Calculated properties

Q: What does HSE06 hybrid DFT give for CeAc2O4F2 in P-3m1, #164?
A: The calculated smallest direct band-gap energy E<sub>g</sub>,dir is 3.56 eV.

Task: estimate the r²SCAN+rVV10 result for delafossite CuO<sub>2</sub>Sc in R-3m.
Answer: net magnetic moment μ 0.0 μ_B/atom

Q: What does r2SCAN meta-GGA give for PdSn<sub>2</sub> in Fm-3m?
A: The V/N is 23 Å3/atom.
In experiments on PdSn2 (I41/acd), the volume is 21.37 Å³/atom (diffraction).

Task: estimate the r2SCAN meta-GGA result for Al<sub>3</sub>Ir<sub>4</sub>Mg in I4/mmm.
Answer: V/N 14 Å3/atom